DFT results

compound & space group & system & theory & result & measured \\
\hline
Ag$_2$As$_2$O$_7$ & C2/c & - & DFT (r2SCAN) & elastic stiffness constant C$_{11}$ 50.5 GPa; elastic stiffness constant C$_{12}$ 38.3 GPa; elastic stiffness constant C$_{13}$ 39.6 GPa; elastic stiffness constant C$_{22}$ 129 GPa; elastic stiffness constant C$_{23}$ 63.2 GPa; elastic stiffness constant C$_{33}$ 85.4 GPa & - \\
LiAl(CN2)2 & Pbcn & - & DFT (r2SCAN) & B/G 2.20; longitudinal wave velocity 8.41 km/s; shear sound velocity 4.47 km/s; Debye velocity 5.00 km/s; Debye temperature θ$_D$ 694 K; theoretical minimum κ$_L$ 2.1 W m-1 K-1 & - \\
Ir$_7$Rh$_4$Ni & P$\bar{1}$ & 193Ir Mössbauer spectrum & DFT (r2SCAN) & site-averaged isomer shift δ$_{IS}$ (rel. to Ir metal) 0.38 mm/s & - \\
GaNi$_7$As$_2$Te$_2$ & I4/mmm & - & DFT (r2SCAN) & volume-normalized absorption cross section of a small nanosphere in water (400–700 nm) 20 μm²/μm³; volume-normalized absorption cross section of a small nanosphere in water (700–1350 nm) 3.1 μm²/μm³ & - \\
Sn$_4$Se$_3$S & Pmn2$_1$ & - & hybrid DFT (HSE06) & calculated energy gap 0.64 eV & Sn4Se3S (alloy, Pnma): band gap = 0.99 eV (77 K) \\
MgCoGeO4 & Imma & - & r2SCAN+U shifted to the HSE06 gap & photon energy at which the direct absorption coefficient reaches 1 μm⁻¹ 4.29 eV; calculated excess of the optical onset over the energy gap 1.10 eV; photon energy at which the direct absorption coefficient reaches 10 μm⁻¹ 5.52 eV; direct-transition absorption coefficient α(589 nm) 0.00 per μm; ideal solar cell efficiency η (thickness L = 0.5 μm, direct absorption) 0.2 % & - \\
SrCuH2F8 & P-1 & - & hybrid DFT (HSE06) & calculated direct gap E$_g$^dir 2.49 eV & - \\
Cu2MnSnTe4 & I-42m & - & r2SCAN+rVV10 & largest magnetic moment from the spin density integrated over an atomic sphere 4.31 μ_B & - \\
Mg3Pd12Sb & P4/mmm & - & DFT (r2SCAN) & unscreened plasma frequency 3.56 eV; √⟨v_F²⟩ 3.16 ×10⁵ m/s; ρ$_0$ × λ 15.7 ×10⁻¹⁶ Ω m²; lowest plasma frequency ω$_p$ 3.25 eV; largest principal value of ω$_p$ 3.70 eV; best-axis ρλ 14.2 ×10⁻¹⁶ Ω m² & - \\
Pb$_2$Zn$_2$K$_3$Rb & Pm & - & r2SCAN shifted to the HSE06 gap & refractive index n (λ → ∞) 3.41; electronic dielectric constant 11.6; index of refraction at 589 nm 4.31; static electronic birefringence 0.783; birefringence (λ = 589 nm) 2.355; photon energy at which the direct absorption coefficient reaches 1 μm⁻¹ 0.82 eV & - \\
La5AlSn2 & I4/mcm & - & DFT (r2SCAN) & unscreened plasma frequency 1.53 eV; √⟨v_F²⟩ 2.07 ×10⁵ m/s; ρ$_0$ × λ 47.6 ×10⁻¹⁶ Ω m²; lowest plasma frequency ω$_p$ 1.48 eV; largest principal value of ω$_p$ 1.56 eV; best-axis ρλ 46.2 ×10⁻¹⁶ Ω m² & - \\
Ga$_9$Co$_3$Nd$_2$ & Cmcm & - & DFT (r2SCAN) & Nd 5d orbital occupancy per atom 2.5; centroid of the occupied Nd 5d PDOS (E$_F$ = 0) -2.69 eV; Co 3d orbital occupancy per atom 8.0; centroid of the occupied Co 3d PDOS (E$_F$ = 0) -1.36 eV; Ga 4s orbital occupancy per atom 1.0; centroid of the occupied Ga 4s PDOS (E$_F$ = 0) -6.46 eV & - \\
Sn$_2$PdSr$_2$ & C2/m & - & DFT (r2SCAN) & average interband ε₂ between 800 and 2500 nm 17 & - \\
Cr$_4$MoSc & F$\bar{4}$3m & - & DFT (r2SCAN) & bulk modulus K 216 GPa & - \\
GeO2 & I4/m & - & DFT (r2SCAN) & elastic stiffness constant C$_{16}$ -17.7 GPa & - \\
Ni$_4$Ca$_3$Si$_4$N$_3$ & I4/mmm & - & DFT (r2SCAN) & ε$_2$ at 0.5 eV excluding the intraband (Drude) term 68; ε$_2$ at 0.75 eV excluding the intraband (Drude) term 30; ε$_2$ at 1 eV excluding the intraband (Drude) term 16; ε$_2$ at 1.25 eV excluding the intraband (Drude) term 15; ε$_2$ at 1.5 eV excluding the intraband (Drude) term 8.6; ε$_2$ at 2 eV excluding the intraband (Drude) term 6.8 & - \\